| Compound | Space group | System | lab value | Method | Remark | Result |
|---|---|---|---|---|---|---|
| Cu | Fm-3m | - | shear modulus 44 GPa (fcc), Young's modulus 130 GPa (soft), C11 176 GPa (single crystal, 0 K), C12 121.4 GPa (fcc) | DFT (PBE) | - | mean density of states in a window of roughly ±0.2 eV centred on E$_F$ 0.301 states/eV per atom; average electron speed at the Fermi level 11.09 10⁵ m/s; G$_{VRH}$ 47.84 GPa; polycrystalline Young's modulus (Hill) 128.2 GPa; stiffness matrix element C11 167.0 GPa; stiffness matrix element C12 117.4 GPa |
| Hg$_2$SSe | P$\bar{4}$m2 | under biaxial strain of +1% in the (001) plane | - | DFT (PBE) | - | atomic volume 29.0 Å³ per atom |
| Ba$_4$S$_5$Se$_3$ | P1 | - | - | r²SCAN+D3(BJ)-ATM | doubtful: it includes the strain energy of another functional's geometry | ΔH$_f$ -1.71 eV atom⁻¹ |
| monoclinic hafnium(IV) oxide | - | under biaxial strain of +2% in the (001) plane | unstrained HfO2 (monoclinic, P21/c): smallest direct gap 5.61 eV (powder, 300 K, diffuse reflectance) | HSE06@PBE | - | theoretical lowest direct band-gap energy E$_{dir}$ 5.839 eV |
| N$_2$NbTa | P$\bar{6}$m2 | - | - | PET-OMAD-S (machine-learned potential) | - | bulk modulus 305 GPa |
| GeSSe | P3m1 | - | - | PBE+D3(BJ) | - | stiffness matrix element C33 33.91 GPa; stiffness matrix element C44 11.11 GPa |
| Zn3SSeTe | P3m1 | -1.5% biaxial strain in the (0001) plane | - | Stillinger-Weber (force field) | - | atomic volume 23.5 Å³ per atom |
| GeSn$_7$ | Cm | - | - | DFT (r2SCAN) | - | mass per unit volume 5.572 g/cm^3; mean NN distance 2.754 Å; length of lattice vector a 16.94 Å; b lattice parameter 4.554 Å; cell length c 7.885 Å; β angle of the conventional unit cell 117.7 ° |